Calculated properties

PET-OMat-S (machine-learned potential) gives LuScO3 (lutetium scandate) [R3m] ([0001] axis strained uniaxially by +1.5%) a lowest optical phonon frequency at Γ (imaginary shown as negative) of 113.7 cm⁻¹. rev-vdW-DF2 gives PbZnS2 [P-6m2] a calculated bandgap energy of 0.38 eV. DFT (LDA) predicts that Si2GeN4 [P21/m] (ε = +2% along [100], all other strain components zero) has a m_h* (harmonic average over directions) of 1.176 m_0, an energy difference ΔE with respect to the unstrained lattice of 4.729 meV per atom and a uniaxial stress σ (positive in tension) of 7.152 GPa. DFT-PBEsol predicts that ordered Zr0.25Ti0.75O2 [Pm] has a mean atomic volume of 17.5 Å^3/atom. DFT-PBE predicts that NaOH [Pbcm] (+0.75% biaxial strain in the (010) plane) has a m_h* (harmonic average over directions) of 1.387 m_0. When unstrained SiO2 (P42/mnm) is measured, the optical gap is 8.75 eV (single crystal, 290 K, optical absorption threshold). HSE06@PBE predicts that SiO2 [P6222] (-2% biaxial strain in the (0001) plane) has a calculated minimum direct band gap of 7.493 eV. PET-OMat-S (machine-learned potential) gives Fe3Ni3Se4 [Cm] a lowest optical phonon frequency at Γ (imaginary shown as negative) of 66.18 cm⁻¹. DFT-PBEsol gives Mg4SSe2Te [Pm] a mean atomic volume of 26.8 Å^3/atom.